DFT results

Li₃Bi (space group Fm3̄m), 2 GPa by r2SCAN -> atomic volume 17.9 Å^3/atom
CsCl (space group Pm3̄m), under biaxial strain of -3% in the (110) plane by GW (G₀W₀@LDA) -> calculated direct gap Eg,dir 7.558 eV; vs expt.: unstrained CsCl (Pm-3m): band gap 8.3 eV
rock-salt HfC (space group Fm-3m), +1% biaxial strain in the (001) plane by r2SCAN -> density of states within about 0.2 eV of the Fermi energy 0.130 states/eV per atom
Rb3NaMg4F12 (space group Im-3m), +2.25% biaxial strain in the (111) plane by PBE -> atomic volume 14.1 Å^3/atom
ZrTiO₄ (space group P4̄m2), 6 GPa by PBEsol (remark: without LO-TO splitting) -> highest-frequency Γ mode without LO–TO splitting 695 cm^-1; vs expt.: ZrTiO4 (zirconium titanate, Zr/Ti disordered, Pbcn) at ambient pressure: highest zone-centre phonon 790 cm⁻¹ (powder, Raman spectroscopy)
GaAlP₂ (space group P3m1) by SevenNet-l3i5+D3(BJ) (machine-learned potential) -> atomic volume 20.2 Å^3/atom
Ba2MnSnO6 (space group P-3m1), -0.5% uniaxial strain along [0001] by PBE -> atomic volume 15.8 Å^3/atom
MoSeTe (space group P6̄m2) by HSE06@PBE -> calculated direct gap Eg,dir 1.160 eV
WZrS₄, 2D sheet, at the lattice parameters of WMoS₄ by MS2 -> density of states within about 0.2 eV of the Fermi energy 0.441 states/eV per atom
MnCu₂Ti₂F₁₄ (space group Cm) by r2SCAN -> max. atomic spin moment ms 4.610 μB
BAs (space group P-6m2) by GFN1-xTB (tight binding) (remark: doubtful) -> electron band mass 0.74 mₑ
MgCdSe₂ (space group P3m1) by r2SCAN -> static relative permittivity 8.1
Cu₆Ir₃Pt (space group P6̄m2), under biaxial strain of +1.2% in the (0001) plane by PET-OMAD-S (machine-learned potential) -> atomic volume 13.0 Å^3/atom
Mo₂SSe₃ (space group Imm2), under biaxial strain of -1% in the (010) plane by PET-OMAD-S+D3(BJ) (machine-learned potential) -> E(ε) − E(0) 2.861 meV per atom, direction-averaged in-plane stress σip (positive for tension) -2.555 GPa
B2 VRu (space group Pm3̄m) by PET-OMat-S (machine-learned potential) -> G_Hill 68.56 GPa, VRH-averaged elastic modulus E 186.8 GPa, C11 285.0 GPa, C12 197.5 GPa, C44 92.66 GPa
Ga₃PAsSb (space group Imm2) by B3LYP -> calculated band gap 1.11 eV
ZrTaNb₄N₆ (space group C2/m), under biaxial strain of +2% in the (100) plane by r2SCAN -> atomic volume 11.2 Å^3/atom
NiPdSi₂ (space group Pmc2₁) by PBEsol -> calculated band gap 0.00 eV
Hf2ZrS3Se3 (space group P3m1), -0.75% biaxial strain in the (0001) plane by rev-vdW-DF2 -> atomic volume 23.2 Å^3/atom
PtSeTe (space group P3m1), at 2 GPa by PBE+D3(BJ) -> atomic volume 21.2 Å^3/atom
Ga₂AlPAs₂ (space group I4̄m2), under biaxial strain of -2.4% in the (100) plane by GFN1-xTB (tight binding) -> E(ε) − E(0) 10.32 meV per atom, direction-averaged in-plane stress σip (positive for tension) -3.092 GPa
CsKCrF₅ (space group Cmcm) by r2SCAN -> max. atomic spin moment ms 2.840 μB
HfZrO₄ (space group Pmmn), uniaxially strained by +3% along [010], zero transverse strain by WC -> calculated direct gap Eg,dir 3.999 eV
GeSc₂SeTe₃ (space group Imm2) by PBE -> D_calc 5.296 g/cm^3, average distance from each atom to its closest neighbor 2.780 angstrom, a-axis lattice constant 5.801 angstrom, lattice constant b 5.880 angstrom, c 11.48 angstrom, mean distance between the Sc site and its first-shell neighbors 2.893 angstrom